First-principles data

* α-MnTe (P63/mmc): r2SCAN largest spin moment on one atom 4.378 μB [observed: ordered moment 5 μB (NiAs type, for Mn)]
* trigonal Mg4V2O9 (P-3c1, No. 165): r2SCAN largest spin moment on one atom 0.000 μB
* tetragonal BaY2Ni2O7 (I4/mmm, No. 139): r2SCAN largest spin moment on one atom 1.060 μB
* cubic InCo7O12 (Im-3, No. 204): PBE+U largest spin moment on one atom 1.970 μB
* tetragonal CoZnTe2 (P-4m2, No. 115): revPBE largest spin moment on one atom 1.676 μB
* orthorhombic RbV3F10 (Pmma, No. 51): r2SCAN largest spin moment on one atom 1.860 μB
* orthorhombic SrMnSnO4 (P2_12_12_1, No. 19): PBE+U largest spin moment on one atom 4.580 μB
* orthorhombic Mn2GeO5 (Cmc2_1, No. 36): r2SCAN largest spin moment on one atom 3.840 μB
* orthorhombic KFeHfF7 (Cmcm, No. 63): r2SCAN largest spin moment on one atom 3.730 μB
* monoclinic CrTa2O7 (Cm, No. 8): PBE+U largest spin moment on one atom 2.790 μB
* hexagonal GdZnTl (P6_3/mmc, No. 194): PBEsol+U largest spin moment on one atom 7.016 μB
* tetragonal Ba2MnHgS4 (P4/mmm, No. 123), shear strain of +1.5% between the [100] and [001] directions: HSE06 largest spin moment on one atom 4.213 μB
* Li2Mn2BiO6 (C2/m): PBE+U largest spin moment on one atom 3.830 μB
* triclinic H12CuSnN2O6 (P-1, No. 2), +3% biaxial strain parallel to (100): PBEsol+D3 largest spin moment on one atom 0.572 μB
* monoclinic CuZn3O4 (C2/m, No. 12), -0.5% biaxial strain parallel to (001): HSE06 largest spin moment on one atom 0.733 μB
* triclinic KMnZr2F11 (P-1, No. 2): r2SCAN largest spin moment on one atom 4.650 μB
* rhombohedral MnVO3 (R-3, No. 148): r2SCAN largest spin moment on one atom 4.321 μB
* tolbachite (CuCl2) (C2/m): PBE+D4 largest spin moment on one atom 0.488 μB, energy relative to the R-3m structure -51.51 meV/atom [observed: ordered moment 0.5 μB (monoclinic layered, for Cu, 2 K, neutron powder diffraction)]
* rhombohedral FeInO3 (R32, No. 155): PBE (remark: not the ground state) largest spin moment on one atom 4.041 μB
* Li3Mn5Ag4O12 (C2/m): r2SCAN largest spin moment on one atom 3.720 μB
* rhombohedral Mn4O3S3 (R32, No. 155): r2SCAN largest spin moment on one atom 4.255 μB
* CuF2, nanosheet, in the AgF2 lattice: HSE06 largest spin moment on one atom 0.816 μB
* tetragonal WV2MoO10 (P-4, No. 81), uniaxially strained by -1% along [100]: LDA+U largest spin moment on one atom 0.985 μB
* orthorhombic RbMnAlF6 (Imma, No. 74): PBE+U largest spin moment on one atom 4.680 μB